Relaxed structures from a DFT study of Ge on Zn's site in ZnS (F-43m)

They can include metastable forms and reference structures, such as a clean host or a free molecule. Learned potentials proposed many of the starting structures, and made any amorphous part.

A periodic cell (GeS27Zn26, charge +2), relaxed in r2SCAN with forces of up to 0.21 eV/Å left:
54
Lattice="-8.0852 0 8.0852 0 8.0852 8.0852 -8.0852 8.0852 0" pbc="T T T"
Zn -2.75 2.752 0.07
Zn -5.355 5.357 0.066
Zn -2.737 0.072 2.739
Zn -5.386 2.698 2.699
Zn -0.068 2.748 2.747
Zn -8.015 5.35 2.736
Zn -2.7 5.387 2.7
Zn -5.349 8.026 2.737
S -4.041 4.034 4.044
S -6.738 6.737 4.055
S -9.423 9.422 4.056
Zn -5.342 0.075 5.342
Zn -8.022 2.745 5.343
Zn -2.74 8.025 5.345
Zn -2.698 2.698 5.387
Zn -10.768 5.411 5.403
Zn -5.385 5.385 5.386
Zn -0.067 5.355 5.352
Zn -8.082 8.087 5.414
Zn -5.406 10.772 5.404
S -6.744 4.048 6.744
S -9.43 6.735 6.74
S -4.052 6.738 6.741
S -12.114 9.422 6.747
S -6.737 9.428 6.74
S -9.425 12.109 6.742
Zn -5.339 2.748 8.017
Zn -2.731 5.354 8.018
Ge -8.086 0.014 8.084
Zn -8.085 5.419 8.085
Zn -10.756 8.086 8.087
Zn -5.414 8.087 8.083
Zn -8.084 10.76 8.086
S -9.425 4.049 9.428
S -12.117 6.738 9.432
S -6.738 6.735 9.432
S -14.867 9.381 9.389
S -9.43 9.427 9.433
S -4.053 9.422 9.426
S -12.122 12.13 9.441
S -6.739 12.11 9.43
S -9.374 14.868 9.381
Zn -5.403 5.41 10.768
Zn -8.086 8.087 10.755
Zn -10.766 10.773 10.764
S -9.429 6.739 12.117
S -12.128 9.44 12.127
S -6.746 9.424 12.117
S -14.814 12.129 12.133
S -9.44 12.129 12.125
S -12.125 14.814 12.127
S -12.135 12.131 14.815
S -9.39 9.383 14.869
S -14.876 14.873 14.878

A periodic cell (GeS27Zn26), relaxed in r2SCAN:
54
Lattice="-8.0852 0 8.0852 0 8.0852 8.0852 -8.0852 8.0852 0" pbc="T T T"
Zn -2.681 2.689 0.011
Zn -5.401 2.742 2.669
Zn -0.012 2.709 2.696
Zn -2.766 0.043 2.757
S -4.037 4.056 4.031
S -6.746 6.74 4.032
S -9.437 9.446 4.047
Zn -5.312 0.048 5.305
Zn -8.057 2.69 5.39
Zn -2.678 2.736 5.391
Zn -5.388 5.408 5.376
Zn -8.089 8.095 5.386
Zn -2.679 8.071 5.391
S -6.728 4.052 6.726
S -9.429 6.733 6.729
S -4.043 6.735 6.74
S -12.106 9.447 6.718
S -6.738 9.433 6.735
S -9.417 12.162 6.738
Zn -5.373 2.713 8.053
Zn -8.08 5.398 8.079
Zn -2.744 5.361 8.095
Zn -10.772 8.096 8.07
Zn -5.391 8.094 8.085
Zn -8.083 10.796 8.076
Ge -8.033 15.954 8.12
S -9.428 4.047 9.427
S -12.123 6.738 9.409
S -6.728 6.731 9.429
S -9.423 9.435 9.422
S -4.055 9.449 9.434
S -12.139 12.088 9.436
S -6.746 12.169 9.408
S -14.762 9.512 9.473
S -9.654 14.697 9.63
Zn -10.778 5.407 10.768
Zn -13.464 8.084 10.776
Zn -8.073 8.094 10.767
Zn -10.777 10.77 10.782
Zn -13.471 13.465 10.771
Zn -8.111 13.454 10.815
S -9.414 6.734 12.114
S -12.11 9.4 12.131
S -6.72 9.447 12.099
S -14.803 12.087 12.103
S -12.12 14.784 12.122
S -9.425 12.082 12.151
Zn -8.058 5.36 13.414
Zn -13.461 10.765 13.465
Zn -10.769 13.463 13.471
S -14.606 14.697 14.589
S -9.431 9.447 14.811
S -12.088 12.08 14.81
Zn -13.42 13.449 16.129

A periodic cell (GeS27Zn26, charge +1, atomic moments summing to 0.7 μB), relaxed in r2SCAN with forces of up to 0.17 eV/Å left:
54
Lattice="-8.0852 0 8.0852 0 8.0852 8.0852 -8.0852 8.0852 0" pbc="T T T"
Zn -5.351 5.366 0.028
Ge -8.072 8.063 0.017
Zn -2.721 2.737 0.051
Zn -2.734 0.044 2.743
Zn -5.389 2.711 2.696
Zn -0.037 2.741 2.735
Zn -8.056 5.365 2.734
Zn -2.699 5.401 2.704
Zn -5.358 8.065 2.727
S -4.041 4.045 4.045
S -6.736 6.743 4.05
S -9.43 9.437 4.056
Zn -5.341 0.045 5.348
Zn -8.036 2.736 5.364
Zn -2.692 2.713 5.393
Zn -10.77 5.403 5.401
Zn -5.381 5.401 5.387
Zn -0.022 5.366 5.358
Zn -8.084 8.093 5.403
Zn -2.714 8.059 5.371
Zn -5.393 10.781 5.403
S -6.73 4.059 6.742
S -9.429 6.74 6.741
S -4.042 6.744 6.745
S -12.115 9.436 6.74
S -6.736 9.434 6.742
S -9.424 12.132 6.746
Zn -5.347 2.743 8.048
Zn -8.081 5.412 8.087
Zn -2.728 5.364 8.062
Zn -10.768 8.094 8.086
Zn -5.399 8.094 8.089
Zn -8.082 10.78 8.088
S -9.427 4.06 9.44
S -12.12 6.743 9.434
S -6.734 6.74 9.437
S -9.428 9.434 9.434
S -4.047 9.435 9.438
S -6.738 12.133 9.432
S -14.776 9.496 9.476
S -12.123 12.126 9.45
S -9.502 14.773 9.506
Zn -5.393 5.405 10.778
Zn -8.081 8.095 10.772
Zn -10.768 10.779 10.778
S -9.424 6.743 12.127
S -12.12 9.439 12.137
S -6.732 9.435 12.123
S -14.808 12.126 12.131
S -9.435 12.123 12.139
S -12.121 14.811 12.132
S -9.457 9.478 14.802
S -12.115 12.122 14.821
S -14.749 14.778 14.755

A periodic cell (GeS27Zn26, charge -2), relaxed in r2SCAN:
54
Lattice="-8.0852 0 8.0852 0 8.0852 8.0852 -8.0852 8.0852 0" pbc="T T T"
Zn -5.811 5.945 0.223
Zn -5.384 2.741 2.648
Zn -2.686 0.096 2.684
S -4.034 4.06 4.033
S -6.74 6.754 4.028
S -9.408 9.464 4.025
Zn -5.274 0.052 5.274
Zn -8.083 2.65 5.446
Zn -2.655 2.727 5.375
Zn -5.382 5.436 5.381
Zn -8.088 8.11 5.387
Zn -0.283 5.956 5.835
S -6.715 4.06 6.725
S -9.433 6.729 6.715
S -4.028 6.75 6.744
S -6.726 9.441 6.731
S -12.099 9.453 6.707
S -9.455 12.128 6.763
Ge -7.964 15.22 7.947
Zn -8.083 5.404 8.086
Zn -10.775 8.09 8.062
Zn -5.387 8.107 8.09
Zn -13.519 10.742 8.097
Zn -8.078 10.794 8.071
Zn -10.851 13.423 8.116
S -14.883 9.38 9.326
S -9.414 4.038 9.42
S -6.709 6.726 9.441
S -9.415 9.43 9.421
S -4.029 9.47 9.41
S -12.169 12.057 9.445
S -6.768 12.145 9.437
S -12.099 6.786 9.466
S -9.6 14.692 9.601
Zn -10.756 5.382 10.75
Zn -13.51 8.185 10.735
Zn -16.073 10.769 10.698
Zn -8.06 8.087 10.778
Zn -10.791 10.757 10.795
Zn -13.495 13.416 10.855
Zn -8.117 13.424 10.853
S -12.005 14.811 12.015
S -9.474 6.786 12.091
S -12.136 9.424 12.149
S -6.706 9.457 12.098
S -14.863 12.059 12.076
S -9.433 12.051 12.179
Zn -10.731 8.176 13.52
Zn -13.454 10.889 13.453
Zn -10.846 13.418 13.499
S -14.174 14.304 14.14
S -9.307 9.361 14.904
S -12.069 12.057 14.868
Zn -10.69 10.766 16.081

A periodic cell (GeS27Zn26, charge -1, atomic moments summing to 0.5 μB), relaxed in r2SCAN:
54
Lattice="-8.0852 0 8.0852 0 8.0852 8.0852 -8.0852 8.0852 0" pbc="T T T"
Ge -7.62 7.447 0.448
Zn -2.787 0.072 2.727
Zn -8.089 5.399 2.694
S -4.049 4.073 4.022
S -6.751 6.752 4.049
S -9.451 9.459 4.035
Zn -5.348 0.076 5.294
Zn -2.684 2.758 5.38
Zn -5.403 5.421 5.381
Zn -8.1 8.104 5.376
S -6.749 4.058 6.709
S -9.446 6.739 6.71
S -4.047 6.749 6.721
S -6.745 9.441 6.722
S -12.114 9.464 6.703
S -9.424 12.182 6.731
Zn -5.402 2.727 8.04
Zn -8.091 5.402 8.068
Zn -2.757 5.392 8.087
Zn -10.783 8.103 8.055
Zn -5.392 8.098 8.075
Zn -8.096 10.795 8.066
S -9.446 4.055 9.41
S -12.108 6.748 9.403
S -6.736 6.736 9.423
S -9.438 9.439 9.412
S -4.062 9.468 9.406
S -12.152 12.091 9.42
S -6.749 12.122 9.407
S -14.748 9.559 9.49
S -9.713 14.677 9.66
Zn -8.111 2.724 10.754
Zn -10.778 5.421 10.753
Zn -5.386 5.386 10.769
Zn -13.485 8.09 10.753
Zn -8.086 8.098 10.768
Zn -10.788 10.785 10.788
Zn -5.403 10.813 10.751
S -9.436 6.747 12.109
S -12.102 9.4 12.132
S -6.747 9.467 12.092
S -14.817 12.091 12.093
S -9.419 12.084 12.144
S -12.138 14.819 12.111
Zn -8.069 5.394 13.399
Zn -13.45 10.776 13.45
Zn -10.789 13.46 13.44
Zn -10.714 8.145 13.524
Zn -8.144 10.733 13.524
S -14.579 14.672 14.533
S -12.093 12.087 14.807
S -9.358 9.372 14.885
Zn -10.718 10.739 16.091
Zn -13.456 13.475 16.149

A periodic cell (GeS27Zn26), relaxed in r2SCAN:
54
Lattice="-8.0852 0 8.0852 0 8.0852 8.0852 -8.0852 8.0852 0" pbc="T T T"
Zn -2.703 2.728 0.061
Zn -5.375 2.736 2.733
Zn -5.435 8.051 2.66
Zn -8.097 10.727 2.672
Zn -8.084 5.362 2.764
Zn -10.834 8.128 2.802
S -4.007 4.06 4.085
S -6.742 6.73 4.078
S -9.426 9.442 4.093
Zn -13.359 8.135 5.349
Zn -8.045 2.743 5.384
Zn -10.777 5.37 5.411
Zn -5.365 5.416 5.419
Zn -8.081 8.091 5.427
Zn -10.728 10.837 5.445
Zn -5.386 10.761 5.393
S -6.721 4.056 6.757
S -9.428 6.718 6.755
S -4.016 6.748 6.772
S -6.725 9.43 6.774
S -12.076 9.452 6.761
S -9.392 12.184 6.796
Ge -0.162 7.824 7.939
Zn -13.389 5.357 8.111
Zn -8.069 5.403 8.109
Zn -10.748 8.093 8.107
Zn -5.372 8.098 8.122
Zn -13.518 10.729 8.079
Zn -8.061 10.801 8.116
Zn -10.833 13.447 8.158
S -14.903 9.336 9.362
S -12.179 12.05 9.443
S -9.415 4.052 9.464
S -12.083 6.726 9.459
S -6.722 6.739 9.464
S -9.404 9.434 9.46
S -4.041 9.45 9.48
S -6.714 12.154 9.46
S -9.629 14.689 9.697
Zn -10.732 5.416 10.836
Zn -8.055 8.106 10.814
Zn -10.791 10.763 10.795
Zn -13.474 13.453 10.79
S -12.171 9.393 12.095
S -14.819 12.056 12.094
S -9.442 12.091 12.147
S -12.121 14.775 12.142
S -9.382 6.752 12.184
S -6.7 9.446 12.159
Zn -10.797 8.116 13.466
Zn -16.093 13.446 13.46
S -14.548 14.696 14.648
S -9.516 9.582 14.745
S -12.111 12.078 14.833

A periodic cell (GeS27Zn26, charge -1, atomic moments summing to 0.5 μB), relaxed in r2SCAN with forces of up to 0.12 eV/Å left:
54
Lattice="-8.0852 0 8.0852 0 8.0852 8.0852 -8.0852 8.0852 0" pbc="T T T"
Zn -5.426 2.794 2.705
Zn -2.761 0.107 2.8
Zn -8.131 5.411 2.779
S -4.058 4.099 4.073
S -6.772 6.776 4.073
S -9.444 9.5 4.084
Zn -5.292 0.12 5.346
Zn -8.077 2.732 5.447
Zn -2.7 2.76 5.426
Zn -10.792 5.399 5.419
Zn -5.419 5.452 5.42
Zn -8.116 8.136 5.418
Zn -2.692 8.107 5.441
S -6.742 4.087 6.775
S -9.449 6.762 6.769
S -4.074 6.762 6.785
S -12.126 9.508 6.775
S -6.751 9.464 6.777
S -9.448 12.161 6.775
Ge -0.376 7.402 7.724
Zn -10.759 2.73 8.138
Zn -13.419 5.415 8.083
Zn -8.094 5.433 8.127
Zn -2.75 5.4 8.136
Zn -10.799 8.135 8.102
Zn -5.4 8.129 8.129
Zn -8.101 10.828 8.11
Zn -13.565 10.767 8.173
S -14.913 9.404 9.402
S -6.764 12.215 9.436
S -9.445 4.091 9.482
S -12.143 6.783 9.454
S -6.732 6.764 9.482
S -9.441 9.469 9.462
S -4.074 9.496 9.48
S -12.187 12.095 9.47
S -9.726 14.685 9.751
Zn -10.799 5.457 10.803
Zn -8.085 8.131 10.804
Zn -13.557 8.165 10.751
Zn -16.128 10.781 10.753
Zn -10.826 10.794 10.826
Zn -13.478 13.48 10.838
S -9.438 6.78 12.133
S -6.732 9.489 12.141
S -14.851 12.116 12.14
S -12.161 9.415 12.152
S -9.449 12.092 12.191
S -12.118 14.836 12.162
Zn -8.109 5.449 13.502
Zn -13.483 10.806 13.479
S -14.504 14.691 14.557
S -9.469 9.509 14.821
S -12.101 12.092 14.853

A periodic cell (GeS27Zn26, charge -1, atomic moments summing to 0.5 μB), relaxed in r2SCAN with forces of up to 0.17 eV/Å left:
54
Lattice="-8.0852 0 8.0852 0 8.0852 8.0852 -8.0852 8.0852 0" pbc="T T T"
Zn -5.403 2.783 2.642
Zn -8.112 5.411 2.711
Zn -2.788 0.133 2.76
S -4.033 4.093 4.016
S -6.746 6.763 4.022
S -9.433 9.497 4.037
Zn -5.29 0.13 5.265
Zn -2.661 2.793 5.387
Zn -5.391 5.439 5.37
Zn -8.096 8.12 5.361
S -6.731 4.07 6.706
S -9.434 6.751 6.702
S -4.04 6.765 6.725
S -12.096 9.5 6.701
S -6.739 9.456 6.718
S -9.405 12.217 6.734
Zn -13.417 5.409 8.03
Zn -10.78 8.121 8.041
Zn -5.449 2.685 8.074
Zn -8.084 5.412 8.058
Zn -2.756 5.408 8.104
Zn -5.386 8.118 8.075
Zn -8.087 10.82 8.057
Ge -7.993 15.364 8.139
S -14.883 9.4 9.334
S -9.432 4.067 9.407
S -6.725 6.746 9.418
S -12.117 6.77 9.396
S -9.421 9.45 9.401
S -4.059 9.498 9.407
S -12.171 12.068 9.415
S -6.751 12.191 9.385
S -9.778 14.667 9.751
Zn -8.06 2.684 10.683
Zn -10.768 5.445 10.742
Zn -13.528 8.134 10.703
Zn -8.065 8.12 10.758
Zn -10.786 10.786 10.776
Zn -13.46 13.473 10.77
S -9.417 6.767 12.1
S -12.111 9.388 12.102
S -6.723 9.499 12.076
S -14.814 12.07 12.058
S -9.419 12.076 12.146
S -12.117 14.827 12.102
Zn -8.041 5.412 13.388
Zn -13.444 10.779 13.427
Zn -10.78 13.47 13.438
Zn -10.707 8.142 13.521
Zn -8.106 10.759 13.515
S -14.464 14.659 14.444
S -12.076 12.074 14.794
S -9.336 9.392 14.883
Zn -10.704 10.761 16.108

A periodic cell (GeS64Zn63, charge +2), relaxed in r2SCAN:
128
Lattice="-10.7802 0 10.7802 0 10.7802 10.7802 -10.7802 10.7802 0" pbc="T T T"
Ge 0 -0.001 0
Zn -5.393 5.393 0.002
Zn -2.755 2.756 0.078
Zn -8.039 8.04 0.076
Zn -5.409 2.708 2.708
Zn -8.075 5.376 2.706
Zn -2.708 5.409 2.708
Zn -10.705 8.039 2.743
Zn -5.377 8.076 2.707
Zn -8.04 10.712 2.742
Zn -2.751 0.082 2.751
Zn -0.078 2.753 2.752
S -4.042 4.04 4.043
S -6.738 6.737 4.043
S -9.434 9.436 4.06
S -12.123 12.124 4.062
Zn -5.391 0.002 5.391
Zn -8.075 2.708 5.374
Zn -2.707 2.708 5.408
Zn -10.779 5.393 5.389
Zn -5.391 5.391 5.391
Zn -0.002 5.393 5.392
Zn -13.471 8.089 5.4
Zn -8.074 8.075 5.405
Zn -2.707 8.076 5.377
Zn -10.78 10.78 5.427
Zn -5.391 10.779 5.39
Zn -8.088 13.473 5.402
S -6.739 4.04 6.74
S -9.436 6.734 6.735
S -4.042 6.737 6.739
S -12.13 9.429 6.743
S -6.735 9.435 6.736
S -14.825 12.122 6.736
S -9.43 12.129 6.744
S -12.123 14.824 6.736
Zn -8.03 0.084 8.029
Zn -10.707 2.751 8.031
Zn -0.077 8.039 8.037
Zn -2.744 10.712 8.037
Zn -5.373 2.708 8.075
Zn -13.473 5.404 8.087
Zn -8.074 5.408 8.074
Zn -2.706 5.376 8.075
Zn -16.161 8.089 8.09
Zn -10.776 8.088 8.088
Zn -5.405 8.075 8.075
Zn -13.473 10.786 8.088
Zn -8.088 10.776 8.088
Zn -10.786 13.473 8.089
Zn -5.404 13.473 8.087
Zn -8.089 16.162 8.089
S -9.437 4.059 9.436
S -12.13 6.741 9.431
S -6.735 6.734 9.437
S -14.818 9.429 9.431
S -9.432 9.431 9.433
S -4.059 9.437 9.434
S -17.499 12.124 9.439
S -12.127 12.125 9.434
S -6.744 12.129 9.431
S -14.825 14.824 9.437
S -9.43 14.817 9.431
S -12.125 17.499 9.436
Zn -8.03 2.753 10.703
Zn -2.744 8.038 10.704
Zn -10.78 5.428 10.78
Zn -5.389 5.393 10.779
Zn -13.473 8.089 10.785
Zn -8.088 8.089 10.776
Zn -16.134 10.78 10.781
Zn -10.78 10.78 10.78
Zn -5.427 10.781 10.779
Zn -13.472 13.473 10.775
Zn -8.089 13.474 10.786
Zn -10.78 16.135 10.78
S -12.125 4.06 12.125
S -14.827 6.735 12.125
S -9.431 6.741 12.131
S -17.502 9.437 12.127
S -12.128 9.431 12.129
S -6.742 9.429 12.13
S -20.26 12.085 12.082
S -14.818 12.129 12.131
S -9.433 12.126 12.128
S -4.062 12.124 12.124
S -17.525 14.814 12.132
S -12.13 14.817 12.131
S -6.736 14.825 12.124
S -14.81 17.529 12.129
S -9.436 17.499 12.125
S -12.085 20.26 12.085
Zn -8.088 5.403 13.473
Zn -10.785 8.089 13.473
Zn -5.4 8.089 13.471
Zn -13.473 10.776 13.473
Zn -8.088 10.786 13.473
Zn -16.159 13.473 13.473
Zn -10.775 13.474 13.472
Zn -13.472 16.162 13.472
S -12.124 6.735 14.827
S -14.826 9.435 14.826
S -9.431 9.429 14.819
S -17.529 12.128 14.813
S -12.13 12.129 14.818
S -6.736 12.122 14.826
S -20.209 14.814 14.817
S -14.824 14.824 14.823
S -9.437 14.824 14.825
S -17.518 17.518 14.824
S -12.128 17.529 14.81
S -14.813 20.209 14.814
Zn -10.782 10.781 16.134
Zn -8.09 8.089 16.161
Zn -13.474 13.474 16.158
Zn -16.171 16.173 16.17
S -12.127 9.437 17.502
S -14.814 12.129 17.528
S -9.439 12.125 17.5
S -17.518 14.824 17.518
S -12.132 14.814 17.525
S -20.212 17.529 17.532
S -14.824 17.518 17.517
S -17.528 20.209 17.529
S -14.817 14.815 20.208
S -17.532 17.53 20.214
S -12.083 12.085 20.261
S -20.256 20.26 20.255

A periodic cell (GeS64Zn63), relaxed in r2SCAN:
128
Lattice="-10.7802 0 10.7802 0 10.7802 10.7802 -10.7802 10.7802 0" pbc="T T T"
Zn -2.704 2.698 0.016
Zn -0.015 2.721 2.722
Zn -2.699 5.394 2.695
Zn -2.774 0.015 2.768
S -4.045 4.042 4.042
S -6.741 6.738 4.038
S -9.44 9.429 4.035
S -12.137 12.129 4.049
Zn -5.389 0.009 5.389
Zn -2.697 2.703 5.396
Zn -5.393 5.395 5.386
Zn -8.089 8.087 5.386
Zn -2.696 8.083 5.386
Zn -10.785 10.778 5.389
Zn -5.387 10.771 5.391
Zn -8.085 13.467 5.389
Zn -10.782 16.154 5.381
S -6.737 4.042 6.734
S -9.434 6.731 6.732
S -4.043 6.736 6.736
S -12.129 9.425 6.737
S -6.741 9.428 6.737
S -14.823 12.13 6.736
S -9.437 12.122 6.737
S -12.128 14.824 6.74
Zn -8.01 0.015 8.005
Zn -10.761 2.698 8.072
Zn -5.382 2.703 8.081
Zn -8.084 5.394 8.079
Zn -2.692 5.396 8.086
Zn -10.78 8.082 8.083
Zn -5.393 8.084 8.083
Zn -13.478 10.779 8.081
Zn -8.086 10.78 8.085
Zn -2.7 10.767 8.078
Zn -10.783 13.474 8.085
Zn -5.385 13.464 8.085
Zn -8.077 16.151 8.077
S -9.429 4.043 9.428
S -12.127 6.731 9.432
S -6.735 6.729 9.431
S -14.821 9.425 9.429
S -9.431 9.425 9.431
S -4.045 9.424 9.435
S -17.508 12.128 9.421
S -12.126 12.119 9.432
S -6.738 12.122 9.434
S -14.818 14.823 9.43
S -9.434 14.818 9.434
S -12.126 17.526 9.432
Zn -8.054 2.724 10.76
Zn -10.78 5.389 10.78
Zn -13.476 8.081 10.78
Zn -8.083 8.081 10.779
Zn -16.169 10.777 10.775
Zn -10.78 10.774 10.78
Zn -5.393 10.776 10.783
Zn -13.474 13.474 10.777
Zn -8.086 13.473 10.781
Zn -5.373 16.145 10.777
Zn -16.177 16.155 10.775
Zn -10.781 16.173 10.778
Zn -13.535 18.811 10.789
Ge -10.746 21.415 10.812
S -12.131 4.043 12.131
S -14.826 6.731 12.125
S -9.433 6.731 12.127
S -17.524 9.428 12.119
S -12.128 9.425 12.129
S -6.737 9.424 12.13
S -14.821 12.122 12.123
S -9.431 12.118 12.127
S -4.055 12.128 12.136
S -17.506 14.82 12.129
S -12.125 14.818 12.124
S -6.744 14.826 12.125
S -14.859 17.471 12.143
S -9.44 17.535 12.118
S -20.133 12.234 12.202
S -12.341 20.056 12.32
Zn -16.173 8.086 13.47
Zn -10.78 8.08 13.476
Zn -18.848 10.781 13.49
Zn -13.475 10.779 13.473
Zn -8.081 10.778 13.478
Zn -16.17 13.468 13.474
Zn -10.779 13.473 13.473
Zn -5.401 13.485 13.474
Zn -18.869 16.159 13.47
Zn -13.48 16.153 13.48
Zn -8.095 16.184 13.463
Zn -10.803 18.821 13.523
Zn -16.178 18.854 13.482
S -12.128 6.729 14.825
S -14.822 9.426 14.818
S -9.429 9.424 14.822
S -17.505 12.118 14.834
S -12.124 12.122 14.821
S -6.735 12.13 14.823
S -20.209 14.819 14.832
S -14.823 14.802 14.828
S -9.432 14.826 14.814
S -17.521 17.492 14.817
S -12.141 17.471 14.859
S -14.863 20.191 14.864
Zn -10.777 10.775 16.166
Zn -13.474 13.465 16.174
Zn -8.085 13.485 16.157
Zn -10.78 16.147 16.182
Zn -16.168 16.159 16.17
Zn -18.856 18.854 16.16
Zn -13.481 18.854 16.178
S -12.123 9.423 17.515
S -14.822 12.11 17.517
S -9.421 12.127 17.503
S -17.51 14.801 17.515
S -12.124 14.804 17.521
S -20.195 17.47 17.48
S -14.814 17.49 17.523
S -17.474 20.191 17.476
Zn -21.549 18.81 18.805
Zn -13.468 16.155 18.87
Zn -16.159 18.853 18.856
S -20.018 20.056 19.999
S -12.161 12.171 20.176
S -14.816 14.803 20.213
S -17.478 17.47 20.196
Zn -18.814 18.818 21.534

A periodic cell (GeS64Zn63, charge +1, atomic moments summing to 0.7 μB), relaxed in r2SCAN:
128
Lattice="-10.7802 0 10.7802 0 10.7802 10.7802 -10.7802 10.7802 0" pbc="T T T"
Zn -2.737 2.743 0.04
Zn -5.388 5.389 0.011
Zn -8.035 8.04 0.028
Zn -2.746 0.036 2.748
Zn -5.399 2.705 2.701
Zn -0.035 2.744 2.742
Zn -8.08 5.387 2.7
Zn -2.702 5.404 2.703
Zn -10.753 8.04 2.745
Zn -5.383 8.082 2.701
Zn -8.04 10.752 2.74
S -4.042 4.043 4.043
S -6.737 6.739 4.043
S -9.434 9.435 4.049
S -12.125 12.126 4.052
Zn -5.39 0.011 5.391
Zn -8.079 2.705 5.381
Zn -2.701 2.705 5.4
Zn -10.769 5.389 5.392
Zn -5.39 5.393 5.391
Zn -0.009 5.39 5.39
Zn -13.474 8.087 5.401
Zn -8.079 8.081 5.398
Zn -2.701 8.082 5.383
Zn -10.779 10.782 5.412
Zn -5.388 10.77 5.392
Zn -8.086 13.475 5.401
S -6.737 4.043 6.739
S -9.432 6.74 6.74
S -4.042 6.739 6.739
S -12.128 9.431 6.741
S -6.74 9.432 6.741
S -14.82 12.129 6.74
S -9.431 12.129 6.743
S -12.128 14.821 6.742
Zn -8.033 0.036 8.034
Zn -10.741 2.742 8.043
Zn -0.027 8.039 8.037
Zn -2.733 10.745 8.047
Zn -5.38 2.705 8.08
Zn -13.473 5.399 8.087
Zn -8.077 5.404 8.079
Zn -2.7 5.386 8.08
Zn -16.16 8.087 8.086
Zn -10.778 8.09 8.088
Zn -5.397 8.082 8.079
Zn -13.473 10.785 8.088
Zn -8.088 10.779 8.089
Zn -10.783 13.474 8.089
Zn -5.397 13.474 8.088
Zn -8.085 16.161 8.087
S -9.433 4.053 9.436
S -12.129 6.741 9.432
S -6.737 6.74 9.434
S -14.819 9.431 9.432
S -9.432 9.432 9.434
S -4.048 9.434 9.438
S -17.509 12.126 9.436
S -12.126 12.126 9.434
S -6.74 12.129 9.432
S -14.819 14.821 9.432
S -9.432 14.819 9.433
S -12.125 17.514 9.436
Zn -8.037 2.745 10.745
Zn -10.779 5.417 10.781
Zn -5.39 5.39 10.771
Zn -2.744 8.037 10.754
Zn -13.472 8.09 10.783
Zn -8.087 8.09 10.778
Zn -16.149 10.782 10.781
Zn -10.78 10.782 10.781
Zn -5.41 10.782 10.781
Zn -13.471 13.475 10.778
Zn -8.088 13.474 10.783
Zn -10.78 16.155 10.781
Ge -10.776 21.544 10.786
S -12.123 4.054 12.128
S -14.821 6.74 12.128
S -9.429 6.741 12.132
S -17.511 9.436 12.126
S -12.126 9.432 12.128
S -6.74 9.431 12.131
S -14.817 12.129 12.13
S -9.432 12.126 12.128
S -4.049 12.125 12.127
S -17.509 14.829 12.136
S -12.127 14.819 12.129
S -6.741 14.821 12.13
S -14.833 17.505 12.138
S -9.435 17.515 12.126
S -20.171 12.174 12.169
S -12.189 20.161 12.188
Zn -8.085 5.4 13.476
Zn -10.782 8.09 13.474
Zn -5.398 8.087 13.476
Zn -13.471 10.78 13.473
Zn -8.087 10.784 13.474
Zn -16.16 13.475 13.475
Zn -10.777 13.474 13.472
Zn -13.474 16.161 13.476
S -12.127 6.74 14.823
S -14.819 9.432 14.821
S -9.43 9.431 14.821
S -17.508 12.133 14.833
S -12.128 12.129 14.82
S -6.738 12.129 14.822
S -20.206 14.828 14.831
S -14.822 14.82 14.826
S -9.431 14.821 14.82
S -17.516 17.515 14.825
S -12.134 17.506 14.835
S -14.832 20.204 14.835
Zn -8.085 8.087 16.162
Zn -10.78 10.782 16.15
Zn -13.473 13.474 16.164
Zn -16.17 16.17 16.171
S -12.122 9.433 17.512
S -14.826 12.13 17.515
S -9.433 12.126 17.511
S -17.515 14.82 17.519
S -12.131 14.827 17.514
S -20.204 17.505 17.509
S -14.822 17.514 17.519
S -17.506 20.204 17.509
S -12.16 12.166 20.182
S -14.827 14.827 20.209
S -17.506 17.505 20.207
S -20.153 20.162 20.154
